First-principles data

With optB86b-vdW, we obtain for rhombohedral LiSc4Ir2 intermetallic in R-3m a density of states within about 0.2 eV of the Fermi level of 0.901 states/eV per atom.

With rev-vdW-DF2, we obtain for trigonal InSiTe3 in P-31m (+4.5% shear strain between [11-20] and [1-100]) an onset of strong absorption (10 per μm) of 1.166 eV, a reflectance at 589 nm of 41.77 %, a refractive index at 589 nm of 3.752, an extinction coefficient at 589 nm of 1.787, a refractive index at 193 nm of 0.954 and an extinction coefficient at 193 nm of 2.304.

Calculations on dhcp Al in P63/mmc (+2.25% biaxial strain in the (0001) plane, other dimensions held) with LDA yield a lowest optical phonon at the zone centre (negative if imaginary) of 76.60 cm⁻¹.

With PBEsol, we obtain for Ru2B3 in P63/mmc (+2% biaxial strain in the (11-20) plane) a volume of 9 Å³/atom. Experiment gives unstrained Ru2B3 (P63/mmc) a volume of 9.36 Å³/atom (diffraction).

Calculations on tetragonal Pt12In2AlGa intermetallic in I4/mmm with SevenNet-l3i5 (machine-learned potential) yield a volume of 16 Å³/atom.

Calculations on rhombohedral B2Ba2CdO6 in R-3m with PBEsol yield a hole mass (harmonic mean over directions) of 1.381 m_e.

Calculations on CdZnS2 in P4/mmm (on the lattice of CdZnSe2) with N12 yield an elastic Debye temperature of 227.3 K.

With HSE06, we obtain for Gd2S3-type yttrium oxide (+1.6% biaxial strain in the (001) plane) a calculated band gap of 4.3 eV. Measurements on unstrained Y2O3 (Ia-3) find a band gap of 5.7 eV.

Calculations on tetragonal potassium lithium scandium bromide K2LiScBr6 in I4/m (-0.75% biaxial strain in the (001) plane) with HSE06 yield a strain normal to the (001) plane of 0.808 %.

Calculations on monoclinic hafnium titanium palladium phosphide Hf2TiPd4P4 in Pm (-2.25% uniaxial strain along [001]) with PBEsol yield a volume of 16 Å³/atom.

With revPBE0, we obtain for rhombohedral F3O3STl3 in R3 a calculated band gap of 3.6 eV.

With LDA, we obtain for orthorhombic Mo2NiPt intermetallic in Pmm2 (at 4 GPa) a density of states within about 0.2 eV of the Fermi level of 0.795 states/eV per atom and a mean Fermi velocity of 3.390 10⁵ m/s.